Calculated properties

We ran SG4 on CsHS (space group P21/m) (on the lattice of CsHSe) and found that its calculated Eg (direct) is 3.088 eV.
We ran N12 on K2TaSCl5 (space group I4mm, No. 107) (constrained to the Rb2TaSCl5 lattice) and found that its calculated Eg (direct) is 2.247 eV.
We ran LDA on Li2SrGeS4 (space group I-42m, No. 121) and found that its calculated Eg (direct) is 1.847 eV. Experiment gives Li2SrGeS4 (I-42m) a band gap of 3.75 eV (tetragonal).
When MgAg2GeO4 (space group I-4, No. 82) is calculated with M06-SX, the calculated Eg (direct) is 2.527 eV.
We ran HSE on In2Al2P3As (space group P3m1) and found that its calculated Eg (direct) is 1.810 eV.
We ran HSE on SrGaAlS4 (space group P4/nbm) (on the lattice of SrGaAlSe4) and found that its calculated Eg (direct) is 3.601 eV.
We ran r²SCAN on Al2BP3 (space group I-4m2) (+4.5% shear strain between [001] and [110]) and found that its calculated Eg (direct) is 1.293 eV.
We ran HSE on ordered In0.8Al0.2P0.6Sb0.4 (space group Imm2, No. 44) (under 4 GPa pressure) and found that its calculated Eg (direct) is 0.983 eV.
When ordered Ga0.6Al0.4N (space group I-4m2, No. 119) (under 4 GPa pressure) is calculated with HSE, the calculated Eg (direct) is 3.951 eV. Experimentally, Ga0.6Al0.4N (alloy, wurtzite, P63mc) has a band gap of 4.22 eV (film, 295 K, optical transmission).
We ran HSE12s on GeS (space group P3m1) (+2% biaxial strain in the (0001) plane) and found that its calculated Eg (direct) is 1.982 eV. In experiments on unstrained GeS (Pnma), the smallest direct gap is 1.7 eV (single crystal, 20 K, photoreflectance).
When Cs2AgRhH6 (space group P-3m1, No. 164) is calculated with HSE, the calculated Eg (direct) is 3.685 eV.
We ran HSE on CsAgTe (space group P63/mmc) and found that its calculated Eg (direct) is 1.500 eV.
When Cs3TaO2S2 (space group Imm2, No. 44) is calculated with PBE0-1/3, the calculated Eg (direct) is 5.359 eV.
We ran r²SCAN on ordered In0.5Al0.5P (space group P-4m2, No. 115) (+3% biaxial strain in (001), no Poisson relaxation) and found that its calculated Eg (direct) is 1.881 eV. Experiment gives In0.5Al0.5P (zincblende random alloy, F-43m) a smallest direct gap of 2.6 eV (film, low-temperature optical absorption).
When CsRbSe (space group P4/nmm) (on the lattice of CsKSe) is calculated with MS-B86bl, the calculated Eg (direct) is 2.538 eV.
When RbBeSb (space group P-6m2, No. 187) (constrained to the KBeSb lattice) is calculated with HSEsol, the calculated Eg (direct) is 1.882 eV.
When FrRb3I4 (space group Cmmm, No. 65) (constrained to the FrK3I4 lattice) is calculated with DD-RSH-CAM, the calculated Eg (direct) is 6.464 eV.
We ran HSE on cubic trilithium antimonide (biaxial ε∥ = +2%, (001) plane) and found that its calculated Eg (direct) is 2.936 eV. Measurements on Li3Sb (Fm-3m) find a smallest direct gap of 3.1 eV (film, optical).
We ran HISS on silicon dioxide (space group Ibam, No. 72) (-3.6% biaxial strain in (010), no Poisson relaxation) and found that its calculated Eg (direct) is 8.992 eV. As measured, unstrained SiO2 (P42/mnm) has an optical gap of 8.75 eV (single crystal, 290 K, optical absorption threshold).
We ran r²SCAN on ordered In0.8Al0.2P0.8Sb0.2 (space group Imm2, No. 44) and found that its calculated Eg (direct) is 0.694 eV.
We ran HSE on Cd5Se3Te2 (space group Imm2) (+0.8% biaxial strain in the (010) plane) and found that its calculated Eg (direct) is 1.310 eV, its E_strain is 0.924 meV atom⁻¹ and its mean in-plane stress σ∥ (positive = tensile) is 0.589 GPa. When CdSe0.6Te0.4 (hexagonal, P63mc) is measured, the band gap is 1.55 eV (film, optical absorption).
When AgZn2GaSe4 (space group I-42m, No. 121) is calculated with MS2, the calculated Eg (direct) is 1.090 eV.
When A-type lanthanum(III) oxide (biaxial ε∥ = +2.4%, (10-10) plane) is calculated with HSE, the calculated Eg (direct) is 5.376 eV. Experiment gives La2O3 (C-form, Ia-3) an optical gap of 5.6 eV (film, onset of strong absorption, UV absorption edge).
When K2AlH5 (space group P4/mmm, No. 123) is calculated with N12, the calculated Eg (direct) is 2.918 eV.
We ran evGW0@r2SCAN on Sn2HfSiO6 (space group R3, No. 146) (biaxial ε∥ = -2%, (0001) plane) and found that its calculated Eg (direct) is 4.830 eV.
We ran r2SCAN0 on Ba3OSe2 (space group P-3m1) and found that its calculated Eg (direct) is 3.865 eV.
We ran r²SCAN on AgTaCl6 (space group R-3, No. 148) (under 1.5 GPa pressure) and found that its calculated Eg (direct) is 2.163 eV.
We ran SG4 on InAl2P2As (space group I-4m2, No. 119) (biaxial ε∥ = -1.5%, (110) plane) and found that its calculated Eg (direct) is 1.502 eV.
When delafossite CuAlO2 (space group R-3m) (+1.6% uniaxial strain along [11-20]) is calculated with r2SCAN+D4, the calculated Eg (direct) is 2.862 eV.
When ordered ZnIn0.5Al1.5O4 (space group R-3m, No. 166) is calculated with r2SCAN+D3(BJ)-ATM, the calculated Eg (direct) is 3.649 eV.
When La2Zn2AsSbO2 (space group P4mm, No. 99) (biaxial ε∥ = +2.4%, (001) plane) is calculated with r2SCANh, the calculated Eg (direct) is 0.883 eV.
When ScInZnSe3 (space group Cmcm, No. 63) is calculated with r2SCAN+rVV10, the calculated Eg (direct) is 1.412 eV.